Simulation summary

rock-salt tantalum carbide (space group Fm$\bar{3}$m, cubic) by TPSS => volume 11.2 Å³/atom [observed: volume = 11.04 Å³/atom (diffraction)]
SiSn (space group P$\bar{6}$m2, hexagonal), -2.4% biaxial strain in the (0001) plane, other dimensions held by PBEsol => energy relative to the unstrained cell 16.43 meV/atom, mean in-plane stress, positive in tension -4.206 GPa
rutile ruthenium dioxide, on the lattice of RhO2 by PBEsol => resistivity times mean free path, ρλ (along c) 10.75 10⁻¹⁶ Ω m²
CsCl-type CdSc by r²SCAN => density of states within about 0.2 eV of the Fermi level 0.835 states/eV per atom, mean Fermi velocity 4.156 10⁵ m/s
HfTaCN (space group P4/mmm) by PBEsol => lowest optical phonon at the zone centre (negative if imaginary) 151.4 cm⁻¹
RhCuAl2 (space group P3m1) by PET-MAD-S 1.6 (machine-learned potential) => lowest optical phonon at the zone centre (negative if imaginary) 99.15 cm⁻¹
AlB$_{2}$N$_{3}$ (space group I$\bar{4}$m2, tetragonal), -0.8% biaxial strain in the (001) plane by revPBE => energy relative to the unstrained cell 1.900 meV/atom, mean in-plane stress, positive in tension -4.851 GPa
B$_{3}$P$_{2}$Sb (space group Imm2, orthorhombic) by LDA (remark: doubtful: it includes the strain energy of another functional's geometry) => formation energy -0.11 eV/atom
KBiS2 (space group R-3m) by PET-OMAD-S (machine-learned potential) => shear modulus (Hill average) 24.39 GPa, Young's modulus (Hill average) 60.73 GPa, elastic constant C11 77.05 GPa, elastic constant C12 21.06 GPa, elastic constant C13 23.85 GPa, elastic constant C33 66.34 GPa
gold (Au), at 3 GPa by PET-OMAD-S (machine-learned potential) => volume 16.6 Å³/atom [observed: Au (Fm-3m) at ambient pressure: volume = 16.88 Å³/atom (293 K, diffraction)]
AlGaN$_{2}$ (space group P4/mmm, tetragonal), +2.4% biaxial strain in the (001) plane by r²SCAN => theoretical smallest direct gap 2.321 eV
BeNi (space group Pm-3m) by PBEsol => longitudinal speed of sound in a polycrystal 7.124 km/s, transverse speed of sound in a polycrystal 3.918 km/s, elastic Debye temperature 633.9 K